1. gamma-Ge3N4 (Fd-3m): r²SCAN calculated energy gap 2.7 eV
2. ZnBr2 (I41/acd): HSE06 (remark: it relaxed far from the starting structure) cell volume per atom 35 A^3/atom; vs experiment: volume 29.42 Å³/atom (diffraction)
3. K<sub>2</sub>SiO<sub>3</sub> (P2<sub>1</sub>/c, no. 14): RPBE (remark: it relaxed far from the starting structure) enthalpy of formation -2.2 eV/atom; vs experiment: K2SiO3 (orthorhombic): formation enthalpy -1589.9 kJ/mol (298 K)
4. WNa<sub>2</sub>O<sub>4</sub> (Fd-3m, no. 227): BLYP clamped-ion dielectric permittivity ε(∞) 2.75
5. ZrSiO<sub>4</sub> (I4<sub>1</sub>/amd, no. 141): PBE+D3 enthalpy of formation -3.2 eV/atom; vs experiment: formation enthalpy -2033.4 kJ/mol (zircon)
6. zincochromite (Cr<sub>2</sub>ZnO<sub>4</sub>), at the r2SCAN+U geometry: r²SCAN+U with independent particles and r²SCAN+U's gap clamped-ion dielectric permittivity ε(∞) 4.86
7. Fe<sub>2</sub>MgO<sub>4</sub> (Imma, no. 74): vdW-DF-cx spin magnetic moment of Fe 3.38 μ_B; vs experiment: Fe2MgO4 (spinel, Fd-3m): ordered moment 3.89 μB (for Fe, Fe3+ on tetrahedral A site, 14 mol% Mg on A sites, neutron diffraction)
8. Th3P4-type La<sub>3</sub>Se<sub>4</sub>: AM05 unit-cell parameter a 8.962 Å; vs experiment: a = 9.048 Å (diffraction)
9. CsTa₃O₆(SeO₃)₂ (#164): PBE+D3 enthalpy of formation -2.2 eV/atom
10. AlB2-type YSi<sub>2</sub>: HSEsol cell volume per atom 18 A^3/atom; vs experiment: volume 17.53 Å³/atom (diffraction)
11. Tb<sub>2</sub>Ba<sub>3</sub>P<sub>4</sub>S<sub>16</sub> (Pbcn, no. 60): revPBE enthalpy of formation -1.1 eV/atom
12. carlinite (Tl<sub>2</sub>S): r²SCAN unit-cell parameter a 12.358 Å, c lattice constant 18.806 Å; vs experiment: a = 12.12, c = 18.175 Å (carlinite)